{"formula": "TiAg", "sg": "P4/nmm", "xc": "DFT (LDA)", "average volume per atom [Å3/atom]": 15.9, "observed": "TiAg (P4/mmm): volume = 17.17 Å³/atom (diffraction)"}
{"formula": "Ta2O5", "sg": "No. 25", "xc": "MACE-MPA-0 (machine-learned potential)", "remark": "doubtful", "average volume per atom [Å3/atom]": 12.8, "observed": "Ta2O5 (Pmmm): volume = 12.73 Å³/atom (diffraction)"}
{"formula": "MgAl", "sg": "No. 166", "xc": "EAM (force field)", "average volume per atom [Å3/atom]": 19.1}
{"formula": "BiNbBr8", "sg": "C2/m", "case": "+1.5% biaxial strain in the (001) plane", "xc": "PBE+D3(BJ)", "average volume per atom [Å3/atom]": 32.8}
{"formula": "Ru2PtNi", "sg": "No. 10", "case": "at 5 GPa", "xc": "DFT (PBEsol)", "average volume per atom [Å3/atom]": 12.9}
{"formula": "theta-Al2O3", "xc": "rigid-ion Morse (force field)", "average volume per atom [Å3/atom]": 8.9, "observed": "volume = 9.37 Å³/atom (diffraction)"}
{"formula": "Ti2TaMoRu4", "sg": "No. 123", "xc": "DFT (r2SCAN)", "average volume per atom [Å3/atom]": 14.9}
{"formula": "InGaAl4N6", "sg": "No. 156", "xc": "DFT (PBE)", "average volume per atom [Å3/atom]": 11.7}
{"formula": "KBa2Bi3O9", "sg": "No. 164", "xc": "WC", "average volume per atom [Å3/atom]": 16.5}
{"formula": "TaWC", "sg": "P3m1", "xc": "RPBE", "average volume per atom [Å3/atom]": 13.4}
{"formula": "Ge2Ga2Te5", "sg": "P-3m1", "case": "+1.2% biaxial strain in the (0001) plane", "xc": "DFT (LDA)", "average volume per atom [Å3/atom]": 26.1}
{"formula": "Au4BN2Cl", "sg": "No. 123", "xc": "PET-OMat-S (machine-learned potential)", "average volume per atom [Å3/atom]": 16.3}
{"formula": "SnGe9", "sg": "No. 44", "case": "at 4 GPa", "xc": "GFN1-xTB (tight binding)", "average volume per atom [Å3/atom]": 23.7}
{"formula": "C15 TiCo2", "xc": "PET-OMat-S (machine-learned potential)", "average volume per atom [Å3/atom]": 12.2, "observed": "volume = 12.55 Å³/atom (diffraction)"}
{"formula": "BaSrTi2O6", "sg": "No. 123", "xc": "SevenNet-0+D3(BJ) (machine-learned potential)", "average volume per atom [Å3/atom]": 12.4}
{"formula": "W2SeTe3", "sg": "No. 156", "case": "+1.2% uniaxial strain along [11-20]", "xc": "rev-vdW-DF2", "average volume per atom [Å3/atom]": 24.5}
{"formula": "Cs2CuSbF6", "sg": "No. 123", "xc": "PET-OMAD-S (machine-learned potential)", "average volume per atom [Å3/atom]": 18.7}
{"formula": "Al3Nb3N8", "sg": "No. 174", "xc": "DFT (PBE)", "average volume per atom [Å3/atom]": 14.3}
{"formula": "TiW2Ta2", "sg": "No. 8", "case": "-3.6% uniaxial strain along [001]", "xc": "PET-OMat-S (machine-learned potential)", "average volume per atom [Å3/atom]": 16.9}
{"formula": "Ti4CoAlN2", "sg": "P-6m2", "case": "-1.5% uniaxial strain along [0001]", "xc": "PET-OMAD-S (machine-learned potential)", "average volume per atom [Å3/atom]": 11.9}
{"formula": "ZrGa2-type TiAl2", "case": "+1.5% biaxial strain in the (001) plane", "xc": "PET-OMat-S (machine-learned potential)", "average volume per atom [Å3/atom]": 16.2, "observed": "unstrained TiAl2 (Cmmm): volume = 16.09 Å³/atom (diffraction)"}
{"formula": "Ti3V2Ge3", "sg": "No. 193", "case": "-0.8% uniaxial strain along [0001]", "xc": "DFT (PBE)", "average volume per atom [Å3/atom]": 15.2}
{"formula": "CuAlO2", "sg": "No. 166", "xc": "r²SCAN+D4", "average volume per atom [Å3/atom]": 9.1, "observed": "volume = 10.04 Å³/atom (diffraction)"}
{"formula": "Ta3Co8Al", "sg": "No. 160", "xc": "DFT (PBEsol)", "average volume per atom [Å3/atom]": 12.0}